Simulation summary

| Crystal | Space group | System | Method | Remark | Mean atomic volume [Å³ per atom] | observed |
|---|---|---|---|---|---|---|
| SeTeZr | #164 | - | rVV10 | - | 28.8 | - |
| Al2PSb | Pmc21 | at 2 GPa | DFT (r2SCAN) | - | 24.0 | - |
| HfLaNbO6 | #163 | - | r2SCAN-L | - | 14.3 | - |
| gamma′-trinickel aluminide | #221 | biaxial ε∥ = +3.6%, (110) plane | DFT-LDA | - | 11.0 | - |
| arsenic monoxide | #2 | - | rVV10 | - | 15.9 | - |
| InAl2NAs2 | P3m1 | +1.5% biaxial strain in the (0001) plane | DFT-LDA | - | 20.1 | - |
| cubic aluminum monophosphide | - | uniaxially strained by +1.2% along [111] | DFT-LDA | - | 20.2 | - |
| O6PbSc2Ti | #146 | - | hybrid DFT (HSE06) | - | 12.4 | - |
| CaPt3SrZn | #160 | - | AM05 | - | 18.7 | - |
| Zn3Al | C2/m | -1% biaxial strain in the (010) plane | r2SCAN+D4 | doubtful: the k-mesh, or the interpolation on it, may be too coarse | 14.6 | - |
| Zr3Ir2NiZnAl2 | Amm2 | - | DFT (r2SCAN) | - | 16.7 | - |
| hexagonal tungsten monocarbide | #187 | biaxial ε∥ = +1.5%, (11-20) plane | DFT (r2SCAN) | - | 10.6 | unstrained WC (P-6m2): volume = 10.38 Å³/atom (diffraction) |
| Mn2AlB2 MAB phase | Cmmm | +3% biaxial strain in the (001) plane | BEEF-vdW | - | 9.5 | unstrained Mn2AlB2 (Cmmm): volume = 9.35 Å³/atom (diffraction) |
| rubidium monosilicide | #189 | - | DFT (r2SCAN) | - | 46.5 | RbSi (P-43n): volume = 34.66 Å³/atom (293 K, diffraction) |
| Al5IrTi | #123 | - | SCAN | - | 16.0 | - |
| AgRu2 | I4/mcm | - | DFT-LDA | - | 15.1 | - |